Calculations on HfY2P3 in P-3m1, No. 164 with AM05 yield a density of states within about 0.2 eV of the Fermi level of 0.256 states/eV per atom.

Calculations on AgLiS in F-43m, No. 216 with rSCAN yield a hole mass (harmonic mean over directions) of 0.378 m_e.

Calculations on Al2ScYN4 in C2/m, No. 12 ((001) biaxial strain, ε = +3%) with DFT-r2SCAN yield a strain normal to the (001) plane of -3.201 %.

Calculations on zinc-blende CuO (+2.4% [110] uniaxial strain) with DFT-r2SCAN yield a lowest optical phonon at the zone centre (negative if imaginary) of 314.5 cm⁻¹.

Calculations on NiRh3 in P-6m2, No. 187 with PET-OMat-S (machine-learned potential) (remark: not the ground state) yield a bulk modulus of 223 GPa.

With DFT-PBEsol, we obtain for CuF3 in R-3c (+2.4% biaxial strain in the (10-10) plane) an energy relative to the unstrained cell of 4.383 meV/atom and a mean in-plane stress, positive in tension of 2.380 GPa.

Calculations on SrLa2Cu in P4mm with DFT-r2SCAN yield a volume of 33.2 Å³/atom.

With DFT-HSE06, we obtain for Hg2MgTe3 in Cm, No. 8 a volume of 34.8 Å³/atom.

With r2SCAN+SOC, we obtain for Mo2P3 in P-6m2, No. 187 a density of states within about 0.2 eV of the Fermi level of 0.198 states/eV per atom.

Calculations on NiCo2Ge2 in R3m, No. 160 with DFT-PBEsol yield a volume of 11.7 Å³/atom.

Calculations on Cs2O8IBr in I-4m2, No. 119 ((001) biaxial strain, ε = +0.5%) with DFT-PBEsol (remark: without LO-TO splitting) yield a highest zone-center phonon frequency of 868 cm-1.

Calculations on In2AuTi in P4/mmm, No. 123 (-1.2% [001] uniaxial strain) with DFT-r2SCAN (remark: without LO-TO splitting) yield a highest zone-center phonon frequency of 228 cm-1.

With DFT-HSE06, we obtain for Sn2Se5 in C2/m, No. 12 a density of 4.869 g/cm³, a mean distance to the nearest neighbour of 2.557 Å, a lattice constant a of 13.83 Å, a lattice constant b of 3.893 Å, a lattice constant c of 9.183 Å and a β of the conventional cell of 119.3 °.

With DFT-r2SCAN, we obtain for Ga2In2N3As in Pm, No. 6 a mean distance from Ga to its 3 nearest neighbours of 2.016 Å.

Calculations on SnAgF6 in P-1, No. 2 ((001) biaxial strain, ε = -1.5%) with DFT-r2SCAN (remark: doubtful: two programs disagree under PBEsol) yield a lattice constant a of 5.085 Å and a lattice constant b of 5.089 Å. Experimentally, SnAgF6 (P-1) has a = 5.204, b = 5.253, c = 5.632 Å (powder, on the paper's own axes).

With r2SCAN+D3(BJ), we obtain for GaBrI2 in C2/m, No. 12 (at p = 3 GPa) a lowest optical phonon at the zone centre (negative if imaginary) of 33.51 cm⁻¹.

With DFT (LDA), we obtain for Ga2Te5 in I4/m, No. 87 a volume of 30.0 Å³/atom.

With DFT-r2SCAN, we obtain for HgMgO2 in R-3m, No. 166 a mean electron effective mass of 0.45 m_e.

With r2SCAN+D3(BJ)-ATM, we obtain for GaIn2AlS2Se4 in P1, No. 1 a mean electron effective mass of 0.21 m_e.

Calculations on Nb3HfSe6 in R-3, No. 148 with DFT-PBEsol yield a bulk modulus of 56 GPa.

Calculations on Ta2K3SbO9 in P-3m1, No. 164 with DFT-PBEsol yield a calculated smallest direct gap of 3.267 eV.

Calculations on HfK2F4BrCl in Cm, No. 8 (at p = 6 GPa) with EV93 yield a calculated smallest direct gap of 5.375 eV.

Calculations on AuFeF6 in R-3, No. 148 with TASK yield a net magnetic moment of 0.38 μB/atom.

Calculations on VCu2AgSe4 in P-42m, No. 111 with PBEsol+U yield a calculated band gap of 1.05 eV.